| compound | symmetry | case | experimental value | method | result |
|---|---|---|---|---|---|
| B2PN | I-42d | - | - | r2SCAN | ρ_calc 3.21 g/cc; decomposition energy (negative if stable) 470 meV per atom; atomisation energy per atom 5.60 eV per atom |
| RbGeBr3 | #140 | - | RbGeBr3 (Pna21): volume = 34.80 Å³/atom (diffraction) | r2SCAN+rVV10 | volume 32.1 A^3/atom |
| CuYGe | #194 | - | - | r2SCAN | ΔEf -0.74 eV per atom |
| CoBO3 | #167 | - | - | r2SCAN+U | Debye-averaged speed of sound 6.23 km s⁻¹; highest acoustic velocity v_max over all propagation directions 10.73 km s⁻¹; min. single-crystal sound speed (all directions) 5.00 km s⁻¹; longitudinal acoustic impedance of the polycrystalline aggregate 47.7 MRayl; Cahill minimum thermal conductivity κ_min at 300 K 1.82 W m⁻¹ K⁻¹ |
| ScLaS4 | #4 | - | - | HSE06 | theoretical electronic band gap 0.84 eV |
| B2 PdCa | - | - | - | PBE | net magnetization 0.00 μB/atom |
| U2NaCl6 | #147 | - | - | r2SCAN+U | ρ_calc 5.34 g/cc; decomposition energy (negative if stable) 115 meV per atom; density of states at the Fermi level 0.89 per eV per atom |
| V3Zr2F15 | #10 | - | - | r2SCAN+U | ρ_calc 3.01 g/cc; decomposition energy (negative if stable) 65 meV per atom |
| CuGeO3 | P4/m | - | - | r2SCAN | net magnetization 0.00 μB/atom |
| Mg10Ba3Cs4P10 | #166 | - | - | LAK | ΔEf -0.88 eV per atom |
| CrAsO4 | #63 | - | - | r2SCAN | theoretical Eg^dir 2.09 eV |
| Be5Al3B4 | P-43m | - | - | PBE | bulk modulus 142 GPa |
| NiCsI3 | #194 | - | - | r2SCAN+rVV10 | ρ_calc 5.34 g/cc; decomposition energy (negative if stable) 30 meV per atom; atomisation energy per atom 2.90 eV per atom |
| ZnCdS2 | #26 | - | - | r2SCANh | net magnetization 0.00 μB/atom |
| Au2MnGa | I4/mmm | - | - | r2SCAN | modulus of rigidity (G) 23 GPa; Young's modulus 66 GPa |
| BeSiSe3 | #136 | - | - | HSE06 | theoretical electronic band gap 2.58 eV |
| Rh5La | #191 | - | - | r2SCAN | ΔEf -0.33 eV per atom |
| Cu4KAs2 | #166 | - | - | r2SCAN+rVV10 | net magnetization 0.00 μB/atom |
| Pd4Y3Si4 | #71 | compare: mixture | - | RPBE against the same mixture | RPBE energy relative to the mixture of competing phases 30 meV per atom |
| Os4Sr11O24 | #88 | - | - | r2SCAN+rVV10 | ρ_calc 6.48 g/cc; decomposition energy (negative if stable) -30 meV per atom; atomisation energy per atom 5.64 eV per atom |
| YBi2O4I | P4/mmm | - | volume = 18.14 Å³/atom (diffraction) | r2SCAN+rVV10 | volume 18.2 A^3/atom |
| Ga2CaSiN4 | #31 | - | - | PBE | ρ_calc 4.47 g/cc; decomposition energy (negative if stable) 41 meV per atom; atomisation energy per atom 4.89 eV per atom |
| Ag2RbF6 | #41 | - | - | r2SCAN | ρ_calc 4.80 g/cc; decomposition energy (negative if stable) 56 meV per atom; atomisation energy per atom 2.97 eV per atom |
| Ag2NaPS4 | #121 | - | - | HSE06 | theoretical electronic band gap 2.75 eV |
| AgP2 | #14 | - | volume = 18.76 Å³/atom (diffraction) | r2SCANh | volume 18.9 A^3/atom |
| TaNaN2 | #166 | - | - | evGW0 | theoretical electronic band gap 2.24 eV |
| MnLiS2 | #141 | - | - | r2SCAN+rVV10 | maximum local magnetic moment 3.77 Bohr magnetons; magnitude of the spin polarization at the Fermi level 100 % |
| Sn3Cs4I2Br10 | #12 | - | - | r2SCAN | ΔEf -1.33 eV per atom |
| Bi2CaSr3 | #71 | - | - | r2SCAN | modulus of rigidity (G) 22.8 GPa; Young's modulus 55 GPa |
| FeCuLiF6 | #5 | - | - | r2SCAN | ρ_calc 3.92 g/cc; decomposition energy (negative if stable) 52 meV per atom; atomisation energy per atom 4.14 eV per atom |
| ScCsF4 | #123 | - | - | r2SCAN+rVV10 | ΔEf -3.93 eV per atom |
| LiCoC2O6 | #148 | - | - | r2SCAN | ΔEf -1.56 eV per atom |